GGA-PBEsol predicts that CuMgO₂ in #67 has a V/N of 9 Å3/atom.
Experiment gives Br3CsPb (Pnma) a volume of 39.66 Å³/atom (293 K, diffraction). PET-MAD-S 1.6 (machine-learned potential) predicts that Br₃CsPb in #140 has a V/N of 41 Å3/atom.
MACE-MPA-0 (machine-learned potential) predicts that CeMgO₆Ru₂ in #155 (at 2 GPa) has a V/N of 11 Å3/atom.
GGA-PBEsol gives full-Heusler Co₂MoSi a V/N of 12 Å3/atom.
PET-MAD-S 1.6 (machine-learned potential) gives AgCu₂Ni in #119 (uniaxial [110] strain of +2.4%) a V/N of 13 Å3/atom.
SevenNet-l3i5 (machine-learned potential) predicts that CdFeSSe in Cm (remark: doubtful) has a V/N of 25 Å3/atom.
r²SCAN gives As₂AuTl in #123 a V/N of 23 Å3/atom.
PET-OMat-S (machine-learned potential) predicts that F₂KPPb₂ in #187 (at 2 GPa) has a V/N of 22 Å3/atom.
GGA-PBEsol predicts that ordered Ga₀.₅Al₀.₅P in #160 has a V/N of 20 Å3/atom.
In the lab, HgS (F-43m) shows a volume of 25.05 Å³/atom (diffraction). r²SCAN predicts that beta-HgS in F-43m has a V/N of 26 Å3/atom.
Experimentally, PbS (Fm-3m) has a volume of 25.91 Å³/atom (150 K, diffraction). r2SCAN+rVV10 gives PbS in #63 a V/N of 26 Å3/atom.
GGA-PBEsol predicts that C₂Cr₄SiZn in #187 has a V/N of 11 Å3/atom.
PET-OMat-S (machine-learned potential) predicts that CHf₄N₃ in #65 (uniaxial [010] strain of -1.5%) has a V/N of 12 Å3/atom.
In the lab, unstrained Pd (Fm-3m) shows a volume of 14.75 Å³/atom (diffraction). MEAM (force field) gives fcc Pd (biaxial ε∥ = -2%, (110) plane) a V/N of 14 Å3/atom.
Experimentally, Ni5Y (P6/mmm) has a volume of 13.65 Å³/atom (diffraction). GGA-PBE gives CaCu5-type Ni₅Y a V/N of 14 Å3/atom.
MACE-MPA-0 (machine-learned potential) gives GeNbSiZr in #25 (at 6 GPa) a V/N of 17 Å3/atom.